{"compound": "PbB2GeO6", "space_group": "R-3, no. 148", "method": "TM", "heat of formation [eV atom⁻¹]": -2.0}
{"compound": "Ba-Cu-In compound Ba2CuIn", "space_group": "Fm-3m, no. 225", "method": "SCAN+rVV10", "DOS near EF (about ±0.2 eV) [states/eV per atom]": 0.866, "mean Fermi velocity ⟨vF⟩ [10⁵ m/s]": 3.996}
{"compound": "ordered Cd0.8Hg0.2Te", "space_group": "I-4m2, no. 119", "method": "Stillinger-Weber (force field)", "remark": "without LO-TO splitting", "highest Γ-point phonon frequency [1/cm]": 202}
{"compound": "Mg3Mn3Se4Te2", "space_group": "P3m1, no. 156", "system": "+2% biaxial strain in the (0001) plane", "method": "LDA", "remark": "not the ground state", "maximum atom-resolved spin moment [μB]": 4.834}
{"compound": "Zn7S5SeTe", "space_group": "R3m", "method": "PBEsol", "heat of formation [eV atom⁻¹]": -0.5}
{"compound": "Lu4InGaN6", "space_group": "P2/m", "method": "TPSSh", "computed Eg^dir [eV]": 1.754}
{"compound": "WC-type tantalum(III) nitride", "method": "vdW-DF2", "mean atomic volume [Å³ per atom]": 12, "expt.": "volume = 10.78 Å³/atom (diffraction)"}
{"compound": "lead aluminum niobium oxide Pb2AlNbO6", "space_group": "Fm-3m, no. 225", "method": "MS-B86bl", "directionally averaged hole effective mass (harmonic mean) [m_e]": 0.440}
{"compound": "Sr-Ca-Ag compound Sr2CaAg3", "space_group": "P4/mmm, no. 123", "method": "PBEsol", "DOS near EF (about ±0.2 eV) [states/eV per atom]": 0.754, "G_Hill [GPa]": 15.12, "Hill-averaged Young's modulus [GPa]": 39.64, "c11 [GPa]": 49.77, "c12 [GPa]": 25.41, "c13 [GPa]": 28.34}
{"compound": "RbNa2LaI6", "space_group": "R3", "method": "WC", "heat of formation [eV atom⁻¹]": -1.7}
{"compound": "ordered Mo0.5W0.5Pt4", "space_group": "P4/m, no. 83", "method": "HSE06", "polycrystalline longitudinal sound velocity [km s⁻¹]": 4.731, "speed of sound (shear waves, polycrystal) [km s⁻¹]": 2.392, "Debye characteristic temperature from elastic data [K]": 323.6}
{"compound": "In6WO12", "space_group": "R-3", "system": "-2.4% uniaxial strain along [0001]", "method": "r2SCAN", "remark": "without LO-TO splitting", "highest Γ-point phonon frequency [1/cm]": 838}